Calculated properties

ordered Sn0.5Ge0.5O2 in I41md, tetragonal, Sn interstitial, under the most favorable growth conditions for the defect; r2SCAN with HSE06 band edges (remark: further charges may be stable); formation energy at the VBM for charge state +4 -6.58 eV; formation energy at the VBM for charge state +3 -3.90 eV; formation energy at the VBM for charge state +2 -2.10 eV; formation energy at the VBM for charge state 0 3.94 eV
ordered Na0.5Li0.5TaS2 in P-3m1, trigonal; r2SCAN shifted to the HSE06 gap; linear absorption coefficient (direct transitions, 589 nm) 4.1 per μm
cubic lithium iodide; revPBE (remark: without LO-TO splitting); highest Γ-point phonon frequency 89 cm⁻¹ [measured: LiI (Fm-3m): highest zone-centre phonon = 144 cm⁻¹ (film, far-infrared transmission)]
MgMnRu2C in P4/mmm, tetragonal; r2SCAN + SOC; orbital moment per Ru atom (M ∥ a) 0.046 μ_B; orbital moment per C atom (M ∥ a) -0.004 μ_B; Mn orbital moment for magnetization along the c axis 0.027 μ_B; Ru orbital moment for magnetization along the c axis 0.022 μ_B; C orbital moment for magnetization along the c axis 0.000 μ_B